BeTiN2 (beryllium titanium nitride) (P-3m1, #164)
functional: r2SCAN+rVV10
mean atomic volume: 9.7 Å^3/atom

Ba-Au compound BaAu2 (P6/mmm, #191)
functional: DFT-PBE
mean atomic volume: 29.1 Å^3/atom
experiment: volume 27.44 Å³/atom (diffraction)

PbCe2N2 (lead cerium nitride) (I4/mmm, #139)
functional: DFT-r2SCAN
mean atomic volume: 22.3 Å^3/atom

AcZrN2 (R-3m)
functional: DFT-r2SCAN
mean atomic volume: 15.5 Å^3/atom

BaDy2NiO5 (barium dysprosium nickel oxide) (Immm, #71)
functional: DFT-r2SCAN
mean atomic volume: 13.6 Å^3/atom
experiment: volume 13.75 Å³/atom (diffraction)

α-GeSe (Pnma)
functional: rev-vdW-DF2
mean atomic volume: 23.9 Å^3/atom
experiment: volume 22.91 Å³/atom (diffraction)

orthorhombic CaGe2O5
functional: DFT-r2SCAN
mean atomic volume: 10.8 Å^3/atom
experiment: CaGe2O5 (P1): volume 11.28 Å³/atom (diffraction)

Cs3SbTe4 (P1, #1)
functional: r2SCAN+rVV10
mean atomic volume: 45.7 Å^3/atom

NaLaBe4N4 (P4/nbm)
functional: DFT-r2SCAN
mean atomic volume: 11.1 Å^3/atom

KPt2 (P6/mmm)
functional: DFT-PBE
mean atomic volume: 27.6 Å^3/atom

NaScO2 (Fd-3m)
functional: DFT-r2SCAN
mean atomic volume: 11.5 Å^3/atom
experiment: NaScO2 (R-3m): volume 11.77 Å³/atom (diffraction)

Er2CdS4 (erbium cadmium sulfide) (Fd-3m, #227)
functional: DFT-r2SCAN
mean atomic volume: 24.7 Å^3/atom
experiment: volume 24.42 Å³/atom (diffraction)